DFT results

compound; space group; system; theory; remark; result; measured
trigonal CdZn₅SeTe₅; P3m1; -; Stillinger-Weber (force field); -; elastic constant C44 21.04 GPa; -
tetragonal yttrium oxychloride; -; under biaxial strain of +3% in the (001) plane; rev-vdW-DF2; -; mean electron effective mass 0.79 m_e; -
AgCuIn2Se4; Ama2; -; DFT (PBE); -; "density 5.450 g/cm³; mean distance to the nearest neighbour 2.506 Å; lattice constant a 8.482 Å; lattice constant b 8.467 Å; lattice constant c 12.17 Å"; -
rhombohedral PbHgS₂; R3m; -; HSE06@PBE; -; calculated smallest direct gap 1.785 eV; -
PdAuSn8; C222; +1.12% shear strain between [001] and [100]; PET-OMAD-S (machine-learned potential); -; "energy relative to the unstrained cell 0.337 meV/atom; shear stress 0.401 GPa"; -
WSe2; -; sheet, +4% biaxial strain in its plane; optB86b-vdW; without LO-TO splitting; highest zone-center phonon frequency 289 cm-1; -
zinc-blende InP; F-43m; -2.25% uniaxial strain along [110]; rVV10; -; volume 26.3 Å³/atom; unstrained InP (F-43m): volume = 25.27 Å³/atom (diffraction)
Mg2TiGeO6; R3; -1% uniaxial strain along [0001]; DFT-LDA; -; volume 9.7 Å³/atom; -
monoclinic TiVWGe₆; P2; -; MACE-MPA-0 (machine-learned potential); without LO-TO splitting; highest zone-center phonon frequency 292 cm-1; -
hexagonal WMoS₄; P-6m2; under biaxial strain of -1.5% in the (0001) plane; optB88-vdW; -; mean electron effective mass 0.50 m_e; -
Ti2C; Fd-3m; +0.8% biaxial strain in the (110) plane; DFT (PBEsol); -; volume 13.2 Å³/atom; -
monoclinic WCrB₈; C2/m; under biaxial strain of -4.5% in the (100) plane; DFT-LDA; -; density of states within about 0.2 eV of the Fermi level 0.102 states/eV per atom; -
hexagonal Mg₄LaFe; P-62m; -; DFT (PBE); -; "lattice constant a 10.40 Å; lattice constant c 4.474 Å"; -
tetragonal Ti₂BiAlO₆; P4/mmm; -; r2SCAN meta-GGA; doubtful; density of states within about 0.2 eV of the Fermi level 0.056 states/eV per atom; -
tetragonal YRu₂P₂; I4/mmm; -; DFT (PBEsol); -; formation energy -1.12 eV/atom; -
rhombohedral BiRuAl₂O₆; R3; -; HSE06 hybrid DFT; -; largest spin moment on one atom 0.598 μB; -